First-principles data

Ag2RhHfO5 (P-1)
functional: r2SCAN meta-GGA
remark: the magnetic order is undecided
largest atomic magnetic moment: 0.25 Bohr magnetons
magnetic polarization J: 0.00 T
unsigned degree of spin polarisation at EF: 0.00 %
ferromagnetic stabilization energy relative to the lowest competing magnetic order: -3 meV per magnetic atom

Sc3VO (P4/mmm)
functional: r2SCAN meta-GGA
largest atomic magnetic moment: 2.99 Bohr magnetons
magnetic polarization J: 0.00 T
unsigned degree of spin polarisation at EF: 0.00 %
ferromagnetic stabilization energy relative to the lowest competing magnetic order: -189 meV per magnetic atom

Cu5FeO4 (P-1)
functional: r²SCAN+U
largest atomic magnetic moment: 3.63 Bohr magnetons
magnetic polarization J: 0.00 T
ferromagnetic stabilization energy relative to the lowest competing magnetic order: -286 meV per magnetic atom

YCuNiS4 (Pc)
functional: r²SCAN+rVV10
largest atomic magnetic moment: 1.27 Bohr magnetons
magnetic polarization J: 0.00 T
ferromagnetic stabilization energy relative to the lowest competing magnetic order: -82 meV per magnetic atom

CoFe3In3SnO12 (P63mc)
functional: r²SCAN+U
largest atomic magnetic moment: 3.81 Bohr magnetons
magnetic polarization J: 0.00 T
ferromagnetic stabilization energy relative to the lowest competing magnetic order: -152 meV per magnetic atom

Mg2MnWN4 (P3m1)
functional: r2SCAN meta-GGA
largest atomic magnetic moment: 2.54 Bohr magnetons
magnetic polarization J: 0.00 T
unsigned degree of spin polarisation at EF: 0.00 %
ferromagnetic stabilization energy relative to the lowest competing magnetic order: -33 meV per magnetic atom

spinel MnSc2S4
functional: r2SCAN meta-GGA
largest atomic magnetic moment: 4.22 Bohr magnetons
magnetic polarization J: 0.00 T
ferromagnetic stabilization energy relative to the lowest competing magnetic order: -7 meV per magnetic atom
lab value: ordered moment = 5.27 μB (cubic spinel, single crystal, for Mn, 1.38 K, single-crystal neutron diffraction refinement)

Na2AgCoF7 (C2/c)
functional: r²SCAN+U
largest atomic magnetic moment: 3.09 Bohr magnetons
magnetic polarization J: 0.00 T
ferromagnetic stabilization energy relative to the lowest competing magnetic order: -38.6 meV per magnetic atom

LaHg2 (P6/mmm)
functional: r2SCAN meta-GGA
largest atomic magnetic moment: 0.12 Bohr magnetons
magnetic polarization J: 0.03 T
unsigned degree of spin polarisation at EF: 22 %
ferromagnetic stabilization energy relative to the lowest competing magnetic order: 7 meV per magnetic atom

W2Ni3Si Laves phase
functional: r2SCAN meta-GGA
remark: the magnetic order is undecided
largest atomic magnetic moment: 0.46 Bohr magnetons
magnetic polarization J: 0.25 T
unsigned degree of spin polarisation at EF: 14 %
ferromagnetic stabilization energy relative to the lowest competing magnetic order: 0.0 meV per magnetic atom

Al2RuVO6 (R3)
functional: r²SCAN+U
largest atomic magnetic moment: 1.53 Bohr magnetons
magnetic polarization J: 0.13 T
unsigned degree of spin polarisation at EF: 100 %
ferromagnetic stabilization energy relative to the lowest competing magnetic order: 12 meV per magnetic atom

Li2FeO3 (P21/c)
functional: r²SCAN+U
largest atomic magnetic moment: 3.30 Bohr magnetons
magnetic polarization J: 0.00 T
ferromagnetic stabilization energy relative to the lowest competing magnetic order: -38 meV per magnetic atom